CrPS4, 2D form by DFT (PBEsol) => EA 4.99 eV
Sr-Cu-Ga compound SrCu2Ga (R-3m) by r2SCAN meta-GGA => volume per atom 20.8 Å³ per atom; vs lab value: volume = 20.96 Å³/atom (diffraction)
Al6MoO12 (aluminum molybdenum oxide) (R-3), shear strain of +2.25% between the [11-20] and [1-100] directions by r2SCAN meta-GGA => strain energy 1.916 meV per atom, shear stress 3.030 GPa
CdMg2CoO4 (cadmium magnesium cobalt oxide) (Pm) by PET-OMat-S (machine-learned potential) => lowest zone-centre optic mode frequency (negative when imaginary) 77.47 1/cm